Calculations on a (100)-oriented TaRh2Zn surface [#139] (film 4.1 angstroms in thickness) with GGA-PBEsol yield a calculated VBM–CBM gap of 0.0 eV. Calculations on a (010)-oriented Ti4W surface [#11] (film 4.6 angstroms in thickness) with HSE06 hybrid DFT yield a calculated VBM–CBM gap of 0.0 eV. With HSE06 hybrid DFT, we obtain for ZrNiB4 [Cmmm] a calculated VBM–CBM gap of 0.0 eV. With HISS, we obtain for a (11-20)-oriented AuCu5Sn6 surface [#162] (film 3.6 angstroms in thickness) a calculated VBM–CBM gap of 0.0 eV. Calculations on a slab cut parallel to the (001) plane of Au2SnBi (~8 Å thick ({10-10} of the parent hexagonal lattice)) with HSE06 hybrid DFT yield a calculated VBM–CBM gap of 0.0 eV. With r²SCAN+SOC, we obtain for a (110)-oriented MgInSnBi surface [#99] (film 9.7 angstroms in thickness) a calculated VBM–CBM gap of 0.0 eV. Calculations on a (100)-oriented RbK2PtO4 surface [#119] (film 6.3 angstroms in thickness) with r²SCAN+D3(BJ)-ATM yield a calculated VBM–CBM gap of 0.0 eV. With HISS, we obtain for a (110)-oriented Au2Ag7Ga2 surface [#12] (film 13.9 angstroms in thickness) a calculated VBM–CBM gap of 0.0 eV. Calculations on SrPt2InSb [#11] with HSE06 hybrid DFT yield a calculated VBM–CBM gap of 0.0 eV. With GGA-PBEsol, we obtain for a slab cut parallel to the (110) plane of PdAl (thickness ≈ 10 Å) a calculated VBM–CBM gap of 0.0 eV. With MGGAC, we obtain for a (11-20)-oriented CsRbO surface [#160] (film 6.2 angstroms in thickness) a calculated VBM–CBM gap of 1.2 eV. Calculations on K2BrClF2 [#42] with GGA-PBEsol yield a calculated VBM–CBM gap of 2.2 eV. Calculations on SrCaSi [#216] with r2SCAN meta-GGA yield a calculated VBM–CBM gap of 0.7 eV. With HSE06 hybrid DFT, we obtain for the (100) surface of AcZnAsO [P4/nmm] (4.1 Å film) a calculated VBM–CBM gap of 1.7 eV. With revPBE0, we obtain for FeBiSbF8 [#8] a calculated VBM–CBM gap of 4.4 eV. With M06, we obtain for InGaAl4SbAs5 [#8] a calculated VBM–CBM gap of 1.7 eV. Experimentally, CaSnN2 (R-3m) has a band gap of 2.3 eV (UV-vis diffuse reflectance). With DD-r²SCANH, we obtain for CaSnN2 [#166] a calculated VBM–CBM gap of 3.0 eV. With r2SCAN meta-GGA, we obtain for the (100) surface of Mg2CdZn2Se5 [I-4m2] (4.1 Å film) a calculated VBM–CBM gap of 2.7 eV. With HSEsol, we obtain for a (10-10)-oriented Mg3Pt2PdGa3 surface [#189] (film 6.0 angstroms in thickness) a calculated VBM–CBM gap of 0.0 eV. With HISS, we obtain for a slab cut parallel to the (10-10) plane of RhPdAs (around 11 Å in thickness, indices relative to the ordered structure's axes) a calculated VBM–CBM gap of 0.0 eV. With HSE06 hybrid DFT, we obtain for the (110) surface of Ti2WRh [P4/mmm] (4.4 Å film) a calculated VBM–CBM gap of 0.0 eV. With HSE06 hybrid DFT, we obtain for a slab cut parallel to the (10-10) plane of VNi3 (ca. 8 Å thick, outermost nickel exchanged for palladium) a calculated VBM–CBM gap of 0.0 eV. Calculations on the (100) surface of SrCo2Ga5 [Immm] (7.9 Å film) with HSE12 yield a calculated VBM–CBM gap of 0.0 eV. Calculations on a 2D form of AsSeCl [#11] (thickness 1 layer) with evGW0@r²SCAN yield a calculated VBM–CBM gap of 2.8 eV. Calculations on a (010)-oriented Sc3Co2Si4 surface [#12] (film 5.8 angstroms in thickness) with DFT-LDA yield a calculated VBM–CBM gap of 0.0 eV. Calculations on a (110)-oriented Y2CoZn surface [#123] (film 9.6 angstroms in thickness) with HSE06 hybrid DFT yield a calculated VBM–CBM gap of 0.0 eV. With r²SCAN+SOC, we obtain for Li2HgBr4 [#82] a calculated VBM–CBM gap of 2.8 eV. Calculations on a (11-20)-oriented RbLi2YCl6 surface [#148] (film 6.5 angstroms in thickness) with HSE06 hybrid DFT yield a calculated VBM–CBM gap of 6.1 eV. With HISS, we obtain for a (100)-oriented Pt2Ni2Cu5Al surface [#5] (film 6.3 angstroms in thickness) a calculated VBM–CBM gap of 0.0 eV. With HSE06 hybrid DFT, we obtain for a (110)-oriented MgLa2O4 surface [#64] (film 7.5 angstroms in thickness) a calculated VBM–CBM gap of 4.2 eV. Calculations on a slab cut parallel to the (001) plane of Ti3Ni (ca. 8 Å thick, outermost nickel exchanged for copper) with HSE06 hybrid DFT yield a calculated VBM–CBM gap of 0.0 eV. With HSE06 hybrid DFT, we obtain for a (110)-oriented WMn2Ga surface [#225] (film 6.2 angstroms in thickness) a calculated VBM–CBM gap of 0.0 eV.